Calculated properties

Within PET-MAD-S 1.6+D3(BJ) (machine-learned potential), Ba2 O6 Sn1 Ti1 (P4/mmm) is found to have a V/N of 13.3 Å³ per atom. Li (Im-3m) (started as I-43d) was studied in r2SCAN, where its V/N equals 21.2 Å³ per atom. Measurements on it find a volume of 21.63 Å³/atom (293 K, diffraction). Ta1 W2 (Fmmm) (uniaxial [001] strain of +2.4%) was studied in BLYP, where its average DOS within approximately ±0.2 eV of the Fermi level equals 0.447 states/eV per atom and its average Fermi velocity equals 8.241 10⁵ m/s. Within vdW-DF-C09, Fe1 Ni5 (P-3m1) (uniaxial [0001] strain of +2.4%) is found to have an average DOS within approximately ±0.2 eV of the Fermi level of 1.404 states/eV per atom, a spin polarization around the Fermi energy of -73.53 % and a maximum spin magnetic moment on a single atom of 2.492 Bohr magnetons. Ga1 In2 N5 Sc2 (R3m) (+0.75% isotropic strain within the (0001) plane) was studied in LDA, where its conduction-band effective mass equals 0.46 m₀. Within LDA, Ge3 Si5 (P3m1) (-3% isotropic strain within the (0001) plane) is found to have an E_strain of 26.90 meV atom⁻¹ and a direction-averaged in-plane stress σ_ip (positive for tension) of -7.414 GPa. thenardite (Na2SO4) (+4.5% isotropic strain within the (001) plane) was studied in PBEsol, where its computed bandgap equals 4.81 eV. Within PBEsol, Bi1 In1 Pd4 (P-6m2) is found to have a ΔE_f of -0.35 eV/atom.